Calculated properties

Compound	Space group	Method	Result	experiment
Mn5Si3-type Zr5Si3	P63/mcm	the RPA on formation and cohesion (on PBEsol's orbitals)	cohesive energy E_coh from ACFDT-RPA 6.22 eV/atom	-
half-Heusler ScAuSn	-	the RPA on formation and cohesion (on PBEsol's orbitals)	cohesive energy E_coh from ACFDT-RPA 4.13 eV/atom	-
LiIn	Fd-3m	the RPA on formation and cohesion (on PBEsol's orbitals)	cohesive energy E_coh from ACFDT-RPA 2.21 eV/atom	-
rhombohedral CaY₂ZrO₆	#146	the RPA on formation and cohesion (on PBEsol's orbitals)	cohesive energy E_coh from ACFDT-RPA 6.66 eV/atom	-
trigonal SnTe₂S₆	#147	the RPA on formation and cohesion (on PBEsol's orbitals)	cohesive energy E_coh from ACFDT-RPA 2.75 eV/atom	-
hexagonal CuH	#186	the RPA on formation and cohesion (on PBE's orbitals)	cohesive energy E_coh from ACFDT-RPA 2.65 eV/atom; RPA formation energy 0.13 eV/atom	formation enthalpy = 5.1 kcal/mol (298 K)
RbLiMoO4	Cc	the RPA on formation and cohesion (on PBEsol's orbitals)	cohesive energy E_coh from ACFDT-RPA 4.80 eV/atom; RPA formation energy -2.19 eV/atom	-
cubic Cs₂CrTiN₄	#216	the RPA on formation and cohesion (on PBEsol's orbitals)	cohesive energy E_coh from ACFDT-RPA 4.22 eV/atom	-
FeSi-type RhSn	-	the RPA on formation and cohesion (on PBEsol's orbitals)	cohesive energy E_coh from ACFDT-RPA 4.78 eV/atom	-
trigonal Co₂AlSi₂	#164	the RPA on formation and cohesion (on PBEsol's orbitals)	cohesive energy E_coh from ACFDT-RPA 4.52 eV/atom	-
orthorhombic YRhB₄	#55	the RPA on formation and cohesion (on PBEsol's orbitals)	cohesive energy E_coh from ACFDT-RPA 5.90 eV/atom; RPA formation energy -0.66 eV/atom	-
orthorhombic RhPdAs	#62	the RPA on formation and cohesion (on PBEsol's orbitals)	cohesive energy E_coh from ACFDT-RPA 4.41 eV/atom	-
hexagonal Ti₂AlB₆	#191	the RPA on formation and cohesion (on PBE's orbitals)	cohesive energy E_coh from ACFDT-RPA 5.72 eV/atom; RPA formation energy -0.69 eV/atom	-
YBO3	Pnma	the RPA on formation and cohesion (on PBEsol's orbitals)	cohesive energy E_coh from ACFDT-RPA 6.67 eV/atom; RPA formation energy -3.33 eV/atom	-
orthorhombic Pd₂Sn	-	the RPA on formation and cohesion (on PBEsol's orbitals)	cohesive energy E_coh from ACFDT-RPA 4.00 eV/atom	-
orthorhombic Sr₂Ru₂GeN	#71	the RPA on formation and cohesion (on PBEsol's orbitals)	cohesive energy E_coh from ACFDT-RPA 4.47 eV/atom; RPA formation energy -0.39 eV/atom	-
BaSn	Cmcm	the RPA on formation and cohesion (on PBEsol's orbitals)	cohesive energy E_coh from ACFDT-RPA 3.23 eV/atom	-
tetragonal ScBeGe	#109	the RPA on formation and cohesion (on PBEsol's orbitals)	cohesive energy E_coh from ACFDT-RPA 4.11 eV/atom; RPA formation energy -0.62 eV/atom	-
orthorhombic Ba₂CdAs₂	#36	the RPA on formation and cohesion (on PBEsol's orbitals)	cohesive energy E_coh from ACFDT-RPA 3.11 eV/atom	-
ε-Cu₃Sb	#59	the RPA on formation and cohesion (on PBEsol's orbitals)	cohesive energy E_coh from ACFDT-RPA 3.07 eV/atom; RPA formation energy 0.02 eV/atom	Cu3Sb (phase not stated): formation enthalpy = -0.0271 eV/atom (298 K)
L10 TiGa	-	the RPA on formation and cohesion (on PBEsol's orbitals)	cohesive energy E_coh from ACFDT-RPA 4.02 eV/atom	-
Cu3AlS4	P-43m	the RPA on formation and cohesion (on PBEsol's orbitals)	cohesive energy E_coh from ACFDT-RPA 3.54 eV/atom; RPA formation energy -0.59 eV/atom	-
rhombohedral SrZrN₂	#166	the RPA on formation and cohesion (on PBEsol's orbitals)	cohesive energy E_coh from ACFDT-RPA 5.72 eV/atom	-
tetragonal BaRh₆As₄	#139	the RPA on formation and cohesion (on PBEsol's orbitals)	cohesive energy E_coh from ACFDT-RPA 4.77 eV/atom	-
LiInSi2O6	C2/c	the RPA on formation and cohesion (on PBEsol's orbitals)	cohesive energy E_coh from ACFDT-RPA 5.32 eV/atom	-
cubic Na₂MgSn	#216	the RPA on formation and cohesion (on PBEsol's orbitals)	cohesive energy E_coh from ACFDT-RPA 1.87 eV/atom	-
cubic ZrAs	#225	the RPA on formation and cohesion (on PBEsol's orbitals)	cohesive energy E_coh from ACFDT-RPA 5.59 eV/atom	-
L10 CuAu	P4/mmm	the RPA on formation and cohesion (on PBEsol's orbitals)	cohesive energy E_coh from ACFDT-RPA 3.29 eV/atom; RPA formation energy -0.08 eV/atom	formation enthalpy = -18 kJ/mol, or -0.0932 eV per atom (at 320 K, by liquid tin solution calorimetry)
berndtite (SnS₂)	#164	the RPA on formation and cohesion (on PBEsol's orbitals)	cohesive energy E_coh from ACFDT-RPA 3.33 eV/atom	cohesive energy = 3.49 eV per atom (heats of formation)
monoclinic Li₃Ga₂H₈(BH₄)	#5	the RPA on formation and cohesion (on PBEsol's orbitals)	cohesive energy E_coh from ACFDT-RPA 2.59 eV/atom; RPA formation energy -0.18 eV/atom	-
tetragonal Li₈SnSi	#83	the RPA on formation and cohesion (on PBEsol's orbitals)	cohesive energy E_coh from ACFDT-RPA 2.22 eV/atom	-
InS	Pnnm	the RPA on formation and cohesion (on PBEsol's orbitals)	cohesive energy E_coh from ACFDT-RPA 3.16 eV/atom	-